K2MoO4 (C2/m): theory against experiment

Static dielectric constant
- calculated, r2SCAN: 7.2
- calculated, r2SCAN+rVV10: 6.5
- calculated, HSE06: 8.8
- measured: 6.37 (at room temperature, by microwave dielectric resonance, on a polycrystal)

Formation energy
- calculated, r2SCAN+rVV10: -2.303 eV/atom
- calculated, PBE: -2.14 eV/atom
- calculated, HSE06: -2.115 eV/atom
- calculated, r2SCAN: -2.282 eV/atom
- measured: -1498.7 kJ/mol, or -2.219 eV/atom (formation enthalpy, 298 K)
- measured: -1498 kJ/mol, or -2.218 eV/atom (formation enthalpy, 298.15 K)
- measured: -1499 kJ/mol, or -2.219 eV/atom (formation enthalpy, monoclinic)

Volume
- calculated, PET-OMAD-S (machine-learned potential): 17.99 Å³/atom
- calculated, r2SCAN+rVV10: 17.58 Å³/atom
- calculated, PBEsol: 17.98 Å³/atom
- calculated, PET-MAD-S 1.6 (machine-learned potential): 18.08 Å³/atom
- calculated, HSE06: 18.62 Å³/atom
- calculated, PBE: 19.13 Å³/atom
- calculated, r2SCAN: 18.08 Å³/atom
- measured: 18.21 Å³/atom (diffraction)

Density
- calculated, r2SCAN: 3.12 g/cm³
- calculated, r2SCAN+rVV10: 3.21 g/cm³
- calculated, PBE: 2.95 g/cm³
- calculated, HSE06: 3.03 g/cm³
- measured: 3.105 g/cm³ (monoclinic, X-ray powder diffraction)